zircon-type ThGeO$_4$ / HSE06 hybrid DFT / volume: 14.3 Å³ per atom [experimental value: volume 14.24 Å³/atom (diffraction)]
hexagonal Sc$_5$Bi$_3$ [P6$_3$/mcm, No. 193] / r2SCAN+rVV10 / volume: 24.0 Å³ per atom
tetragonal KNaCaSnO$_4$ [I$\bar{4}$, No. 82] / HSE06 hybrid DFT / volume: 17.3 Å³ per atom
orthorhombic ordered Pd$_2$In$_{0.5}$Al$_{0.5}$ [Pmn2$_1$, No. 31] / r2SCAN+rVV10 / volume: 15.3 Å³ per atom
trigonal SrZn$_2$F$_6$ [P$\bar{3}$1m, No. 162] / r2SCAN meta-GGA / volume: 14.1 Å³ per atom
CsNaMnAs2O6 [P21] / r2SCAN+U / volume: 18.4 Å³ per atom
monoclinic Ag$_{16}$Cd$_7$PdSi$_8$Se$_{24}$S$_8$ [Cm, No. 8] / HSEsol / volume: 23.9 Å³ per atom
NbGe2 [Pnma] / DFT-LDA / volume: 16.3 Å³ per atom
C14 ScFe$_2$ / r2SCAN meta-GGA / volume: 14.6 Å³ per atom [experimental value: ScFe2 (Fd-3m): volume 14.53 Å³/atom (diffraction)]
rhombohedral BiZn$_8$Co$_{15}$S$_{32}$ [R$\bar{3}$m, No. 166] / r2SCAN meta-GGA / volume: 16.2 Å³ per atom
triclinic Cr$_2$O$_2$(TeO$_3$) [P$\bar{1}$, No. 2] / r2SCAN meta-GGA / volume: 12.4 Å³ per atom
orthorhombic BaHf$_2$SnS$_6$ [Pmc2$_1$, No. 26] / r2SCAN+rVV10 / volume: 23.8 Å³ per atom